First-principles data

AlCrO$_{4}$F in No. 19 / r2SCAN+rVV10 / magnetic moment: 0.0 μB/atom
Ag$_{2}$ScSbO$_{5}$ in No. 2 / r2SCAN+rVV10 / volume: 14 Å³/atom
HfVPt6 in Fm-3m / r²SCAN / shear modulus: 110 GPa / Young's modulus: 288 GPa
CaTcO$_{3}$ in No. 167, transition: Néel / r2SCAN fit to orders, Monte Carlo / Néel temperature by the fit to orders: 687 K [measured: CaTcO3 (Pnma): Néel temperature 800 K (roughly, by neutron diffraction)]
Ag3ZrNbS5 in P4mm / r2SCAN+rVV10 / volume: 19 Å³/atom
Ti$_{7}$Ge in No. 225 / r²SCAN / formation energy: -0.1 eV/atom
MgFeSnO$_{4}$ in No. 91 / r2SCAN+U / density: 5.30 g/cm³ / energy above competing phases: -7 meV/atom
KCuNiF$_{6}$ in No. 216, transition: Curie / HSE06 fit to orders / mean-field Curie temperature by the fit to orders in HSE06: 926 K / Curie-Weiss temperature by the fit to orders in HSE06: -1262 K / magnon bandwidth by the fit to orders in HSE06: 241 meV